Computed values

Compound & Symmetry & System & Functional & Remark & Result & measured \\
\hline
LaIn$_3$ & Pm$\bar{3}$m & - & RPBE & doubtful & mean Fermi speed 5.948 10⁵ m/s & - \\
CsCl-type BaS & - & - & GGA-PBE & - & E$_f$ -1.9 eV per atom & BaS (NaCl type, Fm-3m): formation enthalpy = -443.5 kJ/mol (298 K) \\
WMoTe$_4$ & - & 2D sheet & r²SCAN & without LO-TO splitting & highest-frequency Γ mode without LO–TO splitting 284 1/cm & - \\
C$_3$Si & R3m & - & HSE06@PBE & - & computed bandgap 2.4 eV & - \\
InGaN$_2$ & Pmc2$_1$ & - & PET-OMAD-S+D3(BJ) (machine-learned potential) & - & cell volume per atom 13 A^3/atom & - \\
Fe3Ni2 & C2/m & -2.4% biaxial strain in the (100) plane & CHGNet 0.3.0 (machine-learned potential) & doubtful: this method may have relaxed the cell to another structure than the given one & E$_{strain}$ 6.568 meV atom⁻¹; mean in-plane stress σ$_∥$ (positive = tensile) -3.101 GPa & - \\
In$_3$P$_2$As & Cm & - & GFN1-xTB (tight binding) & - & lowest optical-branch frequency at the BZ center (negative for an imaginary mode) 29.38 1/cm & - \\
InNaO & P4/mmm & - & GGA-PBE & - & DOS within ~0.4 eV of E$_F$ 0.230 states/eV per atom & - \\
HfZr3O8 & P-42m & - & GGA-PBEsol & without LO-TO splitting & highest-frequency Γ mode without LO–TO splitting 707 1/cm & - \\
TaNb$_2$VC$_2$ & Cm & uniaxial strain ε = +3.6% along [100] & MACE-MPA-0 (machine-learned potential) & - & E$_{strain}$ 8.788 meV atom⁻¹; uniaxial tensile stress (negative in compression) 6.123 GPa & - \\
rutile TaO2 & P42/mnm & - & SevenNet-0 (machine-learned potential) & - & cell volume per atom 12 A^3/atom & TaO2 (I41/a): volume = 11.31 Å³/atom (diffraction) \\
NaI & Fm-3m & at 0.5 GPa & GLLB-SC & - & computed minimum vertical band gap 6.752 eV & NaI (Fm-3m) at ambient pressure: band gap = 5.9 eV (at an uncertain temperature) \\
Ta$_2$MoHg & Fm$\bar{3}$m & - & GGA-PBEsol & - & lattice parameter along the a axis 6.543 Å; density 15.62 g/cm3; mean nearest-neighbor separation 2.833 Å & - \\
HfSiGe2 & P-4m2 & - & r²SCAN & without LO-TO splitting & highest-frequency Γ mode without LO–TO splitting 334 1/cm & - \\
WN & P6$_3$mc & starting from the wurtzite structure & GGA-PBEsol & - & density 14.23 g/cm3; mean nearest-neighbor separation 1.986 Å; lattice parameter along the a axis 2.887 Å; c-axis length 6.398 Å; minimum nearest-neighbour distance for W 1.986 Å & WN (phase not stated): density = 15940 kg/m³ \\
SnSiO$_4$ & Cmmm & - & GGA-PBE & - & lowest optical-branch frequency at the BZ center (negative for an imaginary mode) 142.2 1/cm; one-third of the trace of the high-frequency dielectric tensor 4.152; directionally averaged long-wavelength refractive index 2.038 & - \\
AlCu & P$\bar{6}$m2 & uniaxial strain ε = -1% along [1$\bar{1}$00] & EAM (force field) & - & lowest optical-branch frequency at the BZ center (negative for an imaginary mode) 157.6 1/cm & - \\
K$_4$CoBi$_2$ & C222$_1$ & - & GGA-PBE & - & cell volume per atom 41 A^3/atom & - \\
Ti$_2$ZrMoC$_4$ & P2/m & - & r²SCAN & - & mean distance d$_{avg}$ of the 6 nearest atoms from the Zr site 2.268 Å & - \\
SbFeO$_2$F$_2$ & C2/c & - & DFT-LDA & - & largest single-site spin moment (m$_{max}$) 4.111 Bohr magnetons & - \\
MgCd$_3$Zn$_4$O$_8$ & Pm & uniaxial strain ε = +0.75% along [001] & MACE-MPA-0 (machine-learned potential) & - & E$_{strain}$ 0.282 meV atom⁻¹; uniaxial tensile stress (negative in compression) 0.873 GPa & - \\
Si2GeO6 & C2 & +1.2% biaxial strain in the (001) plane & PBE+D3 & - & computed bandgap 4.5 eV & - \\
Ba2ZrTiO6 & Pmm2 & - & PBEsol+U & - & computed minimum vertical band gap 2.584 eV & - \\
KNaLi$_2$Se$_2$ & P4mm & +2% (001) biaxial strain & GW (G₀W₀@PBE) & - & computed bandgap 3.6 eV & - \\